Simulation summary

PBEsol predicts that Al2CoLa in Cmmm, No. 65 has a V/N of 20 Å3/atom.

MEAM (force field) predicts that CoFe4Mn3 in C2/m, No. 12 has a V/N of 12 Å3/atom.

PET-OMat-S (machine-learned potential) predicts that NiRuFe2B2 in Fmm2, No. 42 (remark: without LO-TO splitting) has a top zone-centre optical mode of 509 cm^-1.

HSE06@PBE gives Ta2O5 in Cm a calculated band-gap energy of 5.0 eV. As measured, Ta2O5 (phase not stated) has a band gap of 4.0 eV (n-type).

SevenNet-0 (machine-learned potential) predicts that GaGeInO4 in R3m, No. 160 has a softest optical mode frequency at q = 0 (negative if unstable) of 55.62 cm^-1.

PBE+U predicts that Ba2Co3AgO6 in Fmmm has a V/N of 15 Å3/atom.

LDA predicts that half-Heusler AlLiGe has a D(E) averaged from about 0.2 eV below to about 0.2 eV above EF of 0.030 states/eV per atom, a G_VRH of 54.30 GPa, a Young's modulus (Voigt–Reuss–Hill average) of 126.8 GPa, an elastic stiffness coefficient c11 of 126.0 GPa, an elastic stiffness coefficient c12 of 32.19 GPa and an elastic stiffness coefficient c44 of 59.86 GPa.

PBEsol gives BAlNSb in Pmm2, No. 25 (at a pressure of 9 GPa) a V/N of 13 Å3/atom.

PET-OMat-S (machine-learned potential) predicts that In2BSb3 in I-4m2, No. 119 has an incompressibility of 49 GPa.

PBEsol predicts that IrPtO4 in P-3m1 (+1.6% biaxial strain in the (0001) plane, other dimensions held) has a D(E) averaged from about 0.2 eV below to about 0.2 eV above EF of 0.458 states/eV per atom.

SevenNet-l3i5 (machine-learned potential) gives Na2CuF4 in P21/c a V/N of 13 Å3/atom. When it is measured, the volume is 12.26 Å³/atom (diffraction).

r2SCAN predicts that Al3PAsSb in Imm2, No. 44 (remark: doubtful: it includes the strain energy of another functional's geometry) has an E_f of -0.5 eV/atom.